HoRh (Pm-3m): theory against experiment

### Volume
| source | value | notes |
|---|---|---|
| RPBE | 20.38 Å³/atom | calculated |
| PBEsol | 18.88 Å³/atom | calculated |
| MS2 | 19.02 Å³/atom | calculated |
| HSE06 | 19.35 Å³/atom | calculated |
| LDA | 18.28 Å³/atom | calculated |
| PBE | 19.81 Å³/atom | calculated |
| r2SCAN | 19.33 Å³/atom | calculated |
| BEEF-vdW | 20.04 Å³/atom | calculated |
| optB86b-vdW | 19.25 Å³/atom | calculated |
| vdW-DF-cx | 18.98 Å³/atom | calculated |
| MACE-MPA-0 (a learned potential that was trained on PBE), at its own relaxed structure and not DFT's | 19.81 Å³/atom | calculated |
| PBE0 | 19.36 Å³/atom | calculated |
| OFR2 | 19.05 Å³/atom | calculated |
| r2SCANh | 19.22 Å³/atom | calculated |
| experiment | 19.44 Å³/atom | diffraction |

### Lattice constant a
| source | value | notes |
|---|---|---|
| r2SCANh | 3.375 Å | calculated |
| PBE+D3 | 3.367 Å | calculated |
| PBEsol | 3.355 Å | calculated |
| r2SCAN | 3.38 Å | calculated |
| PBE | 3.409 Å | calculated |
| PBE0 | 3.383 Å | calculated |
| revTPSS | 3.364 Å | calculated |
| r2SCAN0 | 3.377 Å | calculated |
| revPBE | 3.432 Å | calculated |
| HSE06 | 3.382 Å | calculated |
| RPBE | 3.441 Å | calculated |
| optB86b-vdW | 3.377 Å | calculated |
| OFR2 | 3.365 Å | calculated |
| LDA | 3.319 Å | calculated |
| experiment | 3.387 Å | CsCl type |
| experiment | 3.388 Å | - |

### Formation energy
| source | value | notes |
|---|---|---|
| optB86b-vdW | -0.92 eV/atom | calculated |
| PET-OMat (a learned potential that was trained on PBE), at its own relaxed structure and not DFT's | -0.882 eV/atom | calculated |
| PBE0 | -1.123 eV/atom | calculated |
| rVV10 | -0.906 eV/atom | calculated |
| HSE06 | -1.083 eV/atom | calculated |
| r2SCAN+D4 | -0.957 eV/atom | calculated |
| vdW-DF2 | -1.01 eV/atom | calculated |
| r2SCAN+D3 | -0.981 eV/atom | calculated |
| LDA | -0.898 eV/atom | calculated |
| HSE06+D3 | -1.137 eV/atom | calculated |
| PBEsol | -0.871 eV/atom | calculated |
| r2SCAN | -0.982 eV/atom | calculated |
| r2SCAN0 | -1.18 eV/atom | calculated |
| PBE | -0.883 eV/atom | calculated |
| experiment | -174 kJ/mol, or -0.904 eV/atom | formation enthalpy, 298 K, high temperature calorimetry |